Computed values

- ScMoO4 in C2/m: r2SCAN+rVV10 volume per atom 13 Å³/atom
- orthorhombic CsPdTlAs2 in No. 51: r²SCAN volume per atom 33 Å³/atom
- tetragonal KAlTe2 in No. 122: r²SCAN volume per atom 36 Å³/atom
- rhombohedral BaHf(BO3)2 in No. 148: r2SCAN+rVV10 volume per atom 13 Å³/atom; vs measured: BaHf(BO3)2 (R3c): volume = 13.00 Å³/atom (295 K, diffraction)
- orthorhombic antimony selenoiodide in No. 62: r2SCAN+rVV10 volume per atom 32 Å³/atom; vs measured: volume = 31.15 Å³/atom (diffraction)
- La3Th in I4/mmm: PBEsol volume per atom 32 Å³/atom
- cubic HfFe4P12 in No. 204: r²SCAN volume per atom 13 Å³/atom
- monoclinic LiWO3(OH)·H2O in No. 7: r2SCAN+rVV10 volume per atom 10 Å³/atom
- zinc-blende beryllium sulfide: r²SCAN volume per atom 14 Å³/atom
- delafossite YCuO2 in No. 166: r2SCAN+rVV10 volume per atom 15 Å³/atom
- orthorhombic LaB2C4 in No. 51: r²SCAN volume per atom 11 Å³/atom
- HfVRu2 in P4/mmm: PBE volume per atom 15 Å³/atom
- Rb2Ga2As2O7 in P-3m1: r2SCAN+rVV10 volume per atom 18 Å³/atom
- trigonal CsZn3PI4 in No. 156: r2SCAN+rVV10 volume per atom 34 Å³/atom
- trigonal CaAlSiH in No. 164: r2SCAN+D3 volume per atom 17 Å³/atom
- trigonal Na6(CN2)2ClF in No. 164: HSE06 volume per atom 15 Å³/atom